{"formula": "rhombohedral Y₂Ru₃Cu", "sg": "R3̄m", "xc": "PBEsol", "mean atomic volume [Å³ per atom]": 16.9}
{"formula": "cubic ZrIr₂In", "sg": "Fm3̄m", "xc": "TM", "mean atomic volume [Å³ per atom]": 17.1}
{"formula": "HfTi3CN2", "sg": "Imm2", "xc": "PBEsol", "mean atomic volume [Å³ per atom]": 11.6}
{"formula": "tetragonal Bi₂O₂Te (bismuth oxytelluride)", "sg": "I4/mmm", "case": "(001) plane strained biaxially by -0.8%", "xc": "HSE06", "mean atomic volume [Å³ per atom]": 19.9}
{"formula": "hexagonal NbS (niobium monosulfide)", "sg": "P6̄m2", "case": "(101̄0) plane strained biaxially by +2%", "xc": "SevenNet-0 (machine-learned potential)", "mean atomic volume [Å³ per atom]": 16.2, "measured": "unstrained NbS (P-6m2): volume = 15.55 Å³/atom (diffraction)"}
{"formula": "orthorhombic Ba₂Br₅", "sg": "Ibam", "xc": "HSE12s", "mean atomic volume [Å³ per atom]": 33.1}
{"formula": "rhombohedral InGa₅P₆", "sg": "R3", "xc": "PET-OMat-S (machine-learned potential)", "mean atomic volume [Å³ per atom]": 21.7}
{"formula": "rhombohedral K₂ZnGeCl₆", "sg": "R3", "case": "(101̄0) plane strained biaxially by -1.5%", "xc": "r2SCAN", "mean atomic volume [Å³ per atom]": 31.4}
{"formula": "cubic Li₃SO₄F", "sg": "P4̄3m", "xc": "HSE06", "mean atomic volume [Å³ per atom]": 10.2}
{"formula": "tetragonal ordered Ba₀.₅Sr₀.₅Te", "sg": "P4/mmm", "case": "-2% axial strain in the [001] direction", "xc": "WC", "mean atomic volume [Å³ per atom]": 38.5}
{"formula": "AlB2-type chromium diboride", "case": "(112̄0) plane strained biaxially by +1.5%", "xc": "SOGGA", "mean atomic volume [Å³ per atom]": 7.5, "measured": "unstrained CrB2 (P6/mmm): volume = 7.82 Å³/atom (diffraction)"}
{"formula": "trigonal ordered Cd₀.₅Zn₀.₅S₀.₂₅Te₀.₇₅", "sg": "P3m1", "xc": "r2SCAN", "mean atomic volume [Å³ per atom]": 29.5}